Compound; Space group; System; Theory; Cell volume per atom [Å³ per atom]; observed
InMg₅Si; P4/mmm; -; optB86b-vdW; 22.1; -
kesterite-type SnZnCu₂S₄; -; -; HSE06 hybrid DFT; 20.2; volume = 20.02 Å³/atom (293 K, diffraction)
ordered BaSe₀.₈Te₀.₂; I4/m; -; DFT (PBEsol); 36.5; -
Al₂In₂P₃Sb; Cm; -; DFT (PBEsol); 24.7; -
PdPtTa₂; Cmmm; +1% isotropic strain within the (001) plane; HSEsol; 15.9; -
Rb3TlCl4; I4/mmm; +3% biaxial strain in the (100) plane; DFT (PBEsol); 35.8; -
PdO2F; C2221; -; DFT (PBEsol); 11.4; -
Zn₃Mg₃S₅Se; P3m1; -; DFT (PBEsol); 21.4; -
Ga2B2N2SbAs; Cm; -; HISS; 13.5; -
LuO₃; Cmcm; -2% isotropic strain within the (001) plane; r2SCAN meta-GGA; 11.0; -
Cu₄AgZr; F-43m; -; vdW-DF3-opt2; 13.8; -
GaLaInCa; F-43m; -; r2SCAN meta-GGA; 27.9; -
ZnWTi₂; Fm-3m; -; vdW-DF2; 16.7; -
MgYB₄; P6/mmm; (2,2) superlattice; r2SCAN+SOC; 10.8; -
ZnAgCuPt; P4mm; -; rSCAN; 14.3; -
L12 TaIr3; Pm-3m; at 8 GPa; r2SCAN meta-GGA; 14.5; TaIr3 (Pm-3m) at ambient pressure: volume = 14.67 Å³/atom (diffraction)